With r2SCAN+SOC, we obtain for Zr3Ba4S10 [I4/mmm] an atomic volume of 27 Å³ per atom. With rVV10, we obtain for C14H16Cl2N2O6 [P-1] (under 1.5 GPa pressure) a computed energy band gap of 1.3 eV. With HSE06, we obtain for HgNa2Cs2Sb2 [R-3m] a computed direct gap Eg,dir of 1.311 eV and a directionally averaged hole effective mass (harmonic mean) of 1.315 m_e. Calculations on ZnGeTe2 [P4/mmm] with PET-OMAD-S (machine-learned potential) yield a wavenumber of the lowest-lying optical phonon at the Brillouin zone centre (negative if imaginary) of -30.56 cm^-1. Calculations on NbTaY2O8 [P2] with HSE06 yield a computed energy band gap of 5.2 eV. Calculations on Ba3ZrTi2O9 [Amm2] (-0.5% biaxial strain in the (001) plane) with GW (G0W0 from r2SCAN) yield a computed energy band gap of 3.7 eV. With PBEsol, we obtain for ReMnNd2Si2 [P-4m2] (lattice parameters set to Nd2MnReGe2 values) a DOS within ~0.2 eV of EF of 2.696 states/eV per atom, a spin polarization ratio near the Fermi energy of 67.21 % and a maximum spin magnetic moment on a single atom of 3.080 μ_B. Calculations on ordered Ge0.5Si2.5N4 [I-4] with GW (G0W0 from r2SCAN) yield a computed direct gap Eg,dir of 5.649 eV. With LDA, we obtain for chalcopyrite silver gallium diselenide (strained +0.75% in shear between [110] and [001]) (remark: doubtful: the gap is so narrow that the bands may be inverted) a directionally averaged hole effective mass (harmonic mean) of 0.093 m_e. Calculations on ordered AlP0.5As0.5 [Pmn2_1] (-1.2% uniaxial strain parallel to [010]) with HSE06 yield an electron band mass of 0.32 m_e. Calculations on PdPt2Se6 [P-31m] (P-31m atomic arrangement with 33% mixed pairs) with rVV10 yield a DOS within ~0.4 eV of EF of 0.364 states/eV per atom and a total energy with respect to the P-31m configuration with 67% unlike-atom pairs of 3.522 meV per atom. Calculations on AlMo [I41/amd] with PBEsol yield an atomic volume of 15 Å³ per atom. Calculations on Al2SSeTe [Cm] (lattice parameters set to Ga2SSeTe values) with evGW0@r2SCAN yield a computed direct gap Eg,dir of 2.705 eV. Calculations on Pb5MgSe6 [R32] with MACE-MPA-0 (machine-learned potential) yield an E_f of -0.6 eV per atom. With r2SCAN+rVV10, we obtain for carbon diselenide [Pbcn] (under 6 GPa pressure) an electron band mass of 0.57 m_e. Calculations on C [I4/mmm] with r2SCAN+D3(BJ) yield an atomic volume of 7 Å³ per atom. As measured, C (Fd-3m) has a volume of 5.67 Å³/atom (diffraction). Calculations on Pd3B2 [Imma] with MACE-MPA-0 (machine-learned potential) yield a wavenumber of the lowest-lying optical phonon at the Brillouin zone centre (negative if imaginary) of 40.54 cm^-1. Calculations on Cd2LaSrSi2 [Pmma] with TM (remark: doubtful: it includes the strain energy of another functional's geometry) yield an E_f of -0.4 eV per atom. Calculations on NiTe2 [R-3m] with r2SCAN-L yield a DOS within ~0.2 eV of EF of 0.657 states/eV per atom and an average Fermi velocity of 4.045 10⁵ m/s. Calculations on AlB2N3 [P63mc] with r2SCAN yield a theoretical density of 3.385 g cm⁻³, a mean NN distance of 1.598 angstrom, a unit cell dimension a of 2.749 angstrom, a lattice parameter c of 13.59 angstrom and an average distance from the N site to its first coordination shell of 1.641 angstrom. Calculations on nickel digermanide [Cmce] (under biaxial strain of +2% in the (010) plane) with optB88-vdW yield a DOS within ~0.4 eV of EF of 0.382 states/eV per atom. Calculations on C4H5Cl3O3 [P-1] (under 6 GPa pressure) with HSE06+D3 yield an electron band mass of 2.13 m_e. With r2SCAN, we obtain for In4AlP4Sb [R3m] (+0.5% uniaxial strain along [0001]) an atomic volume of 26 Å³ per atom. Calculations on Nb2SiC [P6_3/mmc] ((0001)-plane biaxial strain: +2%, cell clamped out of plane) with r2SCAN yield a DOS within ~0.2 eV of EF of 0.333 states/eV per atom, a ΔE vs. the undeformed cell of 14.76 meV per atom and a mean in-plane normal stress in the tension-positive convention of 8.194 GPa.